Simulation summary

Within LDA, a sheet of WReMoS3Se3 (remark: doubtful) is found to have a work function of 4.41 eV.
Within rev-vdW-DF2, MgO2Pb (P4mm, No. 99) is found to have a volume of 17.5 Å³/atom.
AgTi(100) surface (P4/nmm, No. 129) (t_film = 7.1 Å) was studied in LDA, where its surface energy equals 1.99 J/m2.
Sn2Zr (Fddd, No. 70) was studied in PET-OMAD-S (machine-learned potential), where its energy of formation equals -0.53 eV/atom.
Within PBEsol, ordered Ta0.5Nb0.5C(11-20) surface (P-6m2, No. 187) (t_film = 11.0 Å) is found to have a density of states within about 0.2 eV of the Fermi level of 0.320 states/eV per atom.
The neutral point defect v_C (site 4 of 5) in ordered Sn0.4Si0.6C (R3m, No. 160) (30-atom supercell, elemental reference states) was studied in PBEsol, where its defect formation energy equals 3.61 eV.
A sheet of epsilon-InSe (P-6m2) (2 layers) was studied in vdW-DF2, where its electron affinity equals 4.77 eV. In experiments on InSe (layered, R3m), the electron affinity is 4.45 eV (few layers).
A two-dimensional structure of HgSeSnTe (R3m, No. 160) (number of layers: 4) was studied in PBE+D3(BJ), where its cleavage energy equals 0.37 J/m2.